Calculated properties

1. LiAc4HgGe2 (R-3m), Zn substituting for Hg, 1 in 4: PET-OMat-S (machine-learned potential) substitution energy E_sub 0.3 eV
2. MgZnO2 (R-3m), (11-20) surface, 8.9 Å film: HSE06@PBE calculated minimum direct band gap 2.953 eV [measured: MgZnO2 (alloy, P63mc): band gap 4.5 eV (film)]
3. Li2BiNbO6 (R3): revPBE average volume per atom 12 Å^3/atom
4. Au2AgSn (Cmcm, No. 63): GGA-PBEsol unit-cell edge length a 5.895 Å, unit-cell edge length b 10.25 Å, unit cell dimension c 4.928 Å, theoretical density 13.84 g/cm3, average nearest-neighbor distance 2.865 Å, shortest interatomic distance 2.856 Å
5. ordered Ge0.5Si0.5O2 (P2_1, No. 4): PBE+D3(BJ) heat of formation -2.2 eV/atom
6. MnBi2Se2Te2 (P1, No. 1), neutral vacancy on the selenium sublattice (next to 3 Bi), 28-atom supercell: rVV10 total spin magnetic moment of the cell 0.000 Bohr magnetons, largest single-site spin moment (m_max) 4.205 Bohr magnetons
7. AuIn4(110) surface (Ccce, No. 68), film thickness 8.6 Å: GGA-PBE average nearest-neighbor distance 2.835 Å, slab thickness between the outermost nuclei 7.464 Å, shortest interatomic distance 2.811 Å
8. ordered AlP0.5As0.5 (R3m, No. 160): PBE+D3(BJ) calculated energy gap 1.4 eV
9. CsRbO2 (Imm2): GGA-PBEsol conduction-band effective mass 0.60 m₀
10. LiCuClBr (P3m1), (11-20) surface, 3.9 Å film: GGA-PBEsol CBM depth below vacuum 2.6 eV
11. AgRh (P4/mmm, No. 123): PET-OMat-S (machine-learned potential) (remark: doubtful: the cell and its end members may not have kept one structure) alloy formation energy referenced to the Fm-3m phases of rhodium and silver 339.0 meV atom⁻¹
12. silver cobaltite (R-3m, No. 166), neutral vacancy on the oxygen sublattice, 28-atom supercell: GGA-PBEsol calculated widest band gap in the vicinity of the Fermi level 0.431 eV, calculated HOMO-LUMO energy gap ΔE_HL 0.431 eV
13. Cs2PdCl6 (Fm-3m): DFT-LDA calculated energy gap 1.0 eV
14. ordered BiSbSe1.5Te1.5, neutral vacancy on the tellurium sublattice (next to 3 Sb) in a sheet, 20-atom supercell: GGA-PBE (remark: doubtful) CBM depth below vacuum 4.7 eV
15. Cd3S2Te (P3m1, No. 156), neutral oxygen at an interstitial site, -3% biaxial epitaxial strain on (0001) (ordered-phase indexing), 24-atom simulation cell, elemental phases as reference: GGA-PBE (remark: doubtful: it includes the strain energy of another functional's geometry) ΔE_f 1.3 eV
16. ferrous tantalate(100) surface (P4_2/mnm, No. 136), film thickness 4.8 Å: AM05 (remark: doubtful: it includes the strain energy of another functional's geometry) surface energy per unit area 1.1 J/m^2
17. metallic silver, film with its surfaces parallel to the (001) planes, ~8 Å thick, outermost Ag replaced by Co: GGA-PBE work function φ 4.4 eV
18. ordered Ti2TaMo0.5W0.5Si4 (Amm2, No. 38): GGA-PBEsol DOS within ~0.4 eV of E_F 0.484 states/eV per atom, alloy formation enthalpy from the Pmm2 parent compounds Ti2TaMoSi4 and Ti2TaWSi4 -0.311 meV atom⁻¹
19. In6As5Sb(010) surface (Cm, No. 8), film thickness 6.5 Å: GGA-PBEsol CBM depth below vacuum 4.6 eV
20. ordered WS0.25Se1.75 (P3m1, No. 156), neutral hydrogen at an interstitial site, 36-site supercell, all Δμ = 0 relative to the elemental phases: PET-OMat-S+D3(BJ) (machine-learned potential) ΔE_f 0.5 eV
21. ordered GaP0.5Sb0.5 (R3m, No. 160): DFT-LDA DOS within ~0.2 eV of E_F 0.040 states/eV per atom
22. ordered Ba0.5Sr0.5TiO3 (P4/mmm, No. 123): GGA-PBE average volume per atom 13 Å^3/atom
23. CoRu(11-20) surface (R-3m, No. 166), film thickness 6.4 Å: DFT-LDA work function φ 4.6 eV
24. wurtzite magnesium telluride, neutral oxygen at an interstitial site, 36-atom supercell: HSE06@PBE calculated widest band gap in the vicinity of the Fermi level 2.712 eV, calculated HOMO-LUMO energy gap ΔE_HL 2.712 eV [measured: undoped MgTe (β, wurtzite, P63mc): band gap 3.49 eV (direct)]